{"compound": "ZnSnTe2", "space_group": "No. 166", "method": "PET-OMAD-S (machine-learned potential)", "formation energy [eV/atom]": -0.2}
{"compound": "hcp gold", "space_group": "No. 194", "system": "under biaxial strain of -1.6% in the (11-20) plane", "method": "PET-OMat-S (machine-learned potential)", "volume [Å³/atom]": 18, "observed": "unstrained Au (P63/mmc): volume 17.77 Å³/atom (diffraction)"}